Task: estimate the r2SCAN result for rhombohedral Ni2Co2RbAs2 (R-3m).
Answer: energy of formation -0.23 eV/atom

Task: estimate the PBEsol result for Ba2PrTaO6 (C2/m).
Answer: energy to lift an f electron into the empty bands, in the Hubbard-I limit 4.4 eV

Task: estimate the r2SCAN+U result for C-type chromium metaphosphate.
Answer: computed least direct gap 3.58 eV

Task: estimate the r2SCAN+D4 result for monoclinic AsHBr2 (P2_1).
Answer: volume 24.7 Å³/atom

Q: What does PBE give for cubic CsB6 (Pm-3m)?
A: The net moment is 0.00 μB/atom.

Q: What does PBEsol give for monoclinic aluminum orthoborate (C2/c)?
A: The energy of formation is -2.76 eV/atom.

Task: estimate the HSE06 result for triclinic GaBeAsTe (P1).
Answer: computed band gap 2.14 eV

Q: What does r2SCAN+rVV10 give for orthorhombic AgBaO2Cl (Cmcm)?
A: The shear modulus is 18.5 GPa and the Young's modulus is 48.4 GPa.

Task: estimate the a fit to the RPA's screening (on r2SCAN's bands) result for hexagonal MgLi2S2 (P6_3mc).
Answer: inverse range of the screening 1.18 Å⁻¹

In the lab, UAsS (P4/nmm) shows a saturation moment per atom of 0.39 μB (4.2 K, spontaneous moment from easy-axis magnetisation).
Task: estimate the r2SCAN result for tetragonal UAsS (P4/nmm) (remark: the magnetic order is undecided).
Answer: net moment 0.90 μB/atom

Task: estimate the PBE result for Ba2AsBr (R-3m).
Answer: volume 39.5 Å³/atom

In the lab, MgS (Fm-3m) shows a bulk modulus of 78.9 GPa.
Task: estimate the r2SCAN result for wurtzite magnesium sulfide (P6_3mc).
Answer: bulk modulus 60 GPa

Task: estimate the HSE06, on r2SCAN's cells result for LiN3 (R-3m).
Answer: HSE06 gap's slope with the logarithm of the volume 2.34 eV and HSE06 gap's slope with pressure -62.3 meV per GPa

Task: estimate the r2SCAN result for hexagonal ordered U2Se0.5S0.5 (P-6m2).
Answer: density 14.48 g/cm³, energy above competing phases 23 meV/atom, cohesive energy 5.60 eV/atom and states at Fermi level 1.40 per eV per atom

Q: What does r2SCAN give for cubic BiSc3 (Pm-3m)?
A: The bulk modulus is 65 GPa.

Task: estimate the r2SCAN+rVV10 result for monoclinic CdAg2BaSb2 (P2_1/m).
Answer: density 7.33 g/cm³, energy above competing phases 37 meV/atom, cohesive energy 3.07 eV/atom and states at Fermi level 0.22 per eV per atom